Calculated properties

HfCoSi (F-43m), (110) surface, 8.2 Å film / r2SCAN+rVV10 / total magnetic moment per atom: 0.00 μB/atom
AlB6N7 (R3), C atom occupying a N lattice site (site 2 of 3), 1 out of 28 / HSE06@PBE / calculated energy gap between occupied and unoccupied states: 2.338 eV / M_tot per cell: 1 μ_B / maximum atom-resolved spin moment: 0.210 μ_B
CsCl-type CoHf / GGA-PBE (remark: not the ground state; doubtful) / total magnetic moment per atom: 0.40 μB/atom
TiNb(100) (Cmmm), 4.8 Å thick film / GGA-PBEsol / electronic DOS in a window of about ±0.2 eV centered on the Fermi energy: 1.488 states/eV per atom
rutile germanium oxide / GGA-PBE (remark: doubtful) / average high-frequency dielectric constant: 4.559 / zero-frequency electronic refractive index (directional average): 2.135; vs experimental value: electronic permittivity 4.4 (along c), refractive index 2.05 (tetragonal, rutile)
Sc2GeSiO7 (Cm) / MACE-MPA-0+D3(BJ) (machine-learned potential) / cell volume per atom: 12.1 Å3/atom
BaPb2Zn3O6 (C2) / MACE-MPA-0 (machine-learned potential) / ΔHf: -1.56 eV atom⁻¹
GaSbP6(11-20) (R3m), 7.3 Å thick film / r²SCAN (remark: doubtful: it includes the strain energy of another functional's geometry) / surface energy σ: 0.37 J m-2
FeMnB2, thin film exposing the (100) face, ca. 7 Å thick, in the ordered crystal's own setting, outermost Fe sites occupied by V / GGA-PBE / workfunction: 4.33 eV
Ti3Se4(0001) (P6_3/m), 3.6 Å thick film / GGA-PBE / electronic DOS in a window of about ±0.2 eV centered on the Fermi energy: 0.870 states/eV per atom
NbTiO4 (I-4m2) / GGA-PBE / lattice parameter a: 3.925 Å / unit-cell parameter c: 9.795 Å / density ρ: 4.507 g/cm^3 / average distance from each atom to its closest neighbor: 2.006 Å / average bond length from Nb to its 6 closest atoms: 2.011 Å
NbTi2CN2 (Immm) / GGA-PBE / electronic DOS in a window of about ±0.4 eV centered on the Fermi energy: 0.368 states/eV per atom
Nb2TaNaK2O9 (Pm) / MACE-MPA-0+D3(BJ) (machine-learned potential) / maximum phonon frequency at Γ (simulation cell): 888.4 cm-1 / ΔE_mix vs. Amm2 K3TaNb2O9 and Amm2 Na3TaNb2O9: 1.063 meV atom⁻¹
CoNaOTe(11-20) (R3m), 6.5 Å thick film / GGA-PBEsol (remark: doubtful: the cells may differ in a second way, such as a distortion that only some of them made, so their differences needn't come from the stated change) / average distance from each atom to its closest neighbor: 2.107 Å / film thickness measured between the outermost atomic centers: 7.590 Å / shortest interatomic distance: 1.790 Å
SnAl2Zn3O8 (Cm) / r²SCAN / lattice parameter a: 17.16 Å / cell parameter along the b axis: 3.187 Å / unit-cell parameter c: 5.502 Å
ordered In0.75Ga0.25Te0.5Se0.5(100) (C2), 8.2 Å thick film / LDA / electron affinity: 4.58 eV